Computed values

compound	space group	measured	method	bulk modulus [GPa]
Zr3Fe8Sn	R3m	-	r2SCAN	145
orthorhombic PdS₂	Pbca, no. 61	-	r²SCAN+rVV10	53
KNa₂PS₄	P4̄2₁c, no. 114	-	r2SCAN	24
rock-salt LaO	Fm-3m	-	r²SCAN+rVV10	139
rocksalt LaSb	Fm3̄m, no. 225	bulk modulus 71.5 GPa (powder, high-pressure X-ray diffraction)	r2SCAN	56
Ca₂ZrF₈	P4̄2₁c, no. 114	-	r2SCAN	54
Hf₂Cr₂C₃	C2/m, no. 12	-	r2SCAN	190
Os3Ge7	Im-3m	-	r2SCAN	162
Sr₂W₂N₅	C2/m, no. 12	-	r2SCAN	114
Mg₃Ga₃Al	Imm2, no. 44	-	r2SCAN	51
NaSr2Au4	R-3m	-	r2SCAN	46
Sc8CN3	R-3m	-	r2SCAN	102
K₂GdCl₅	Pnma, no. 62	-	r²SCAN+rVV10	25
MnFe₄	Fmmm, no. 69	-	r2SCAN	110
ordered Mg₀.₅Zn₀.₅Co₂	F4̄3m, no. 216	-	r2SCAN	141
MgScAlO₄	R3m, no. 160	MgScAlO4 (rhombohedral YbFe2O4-type layered, R-3m): bulk modulus 143 GPa (300 K, high-pressure synchrotron powder XRD)	r²SCAN+rVV10	183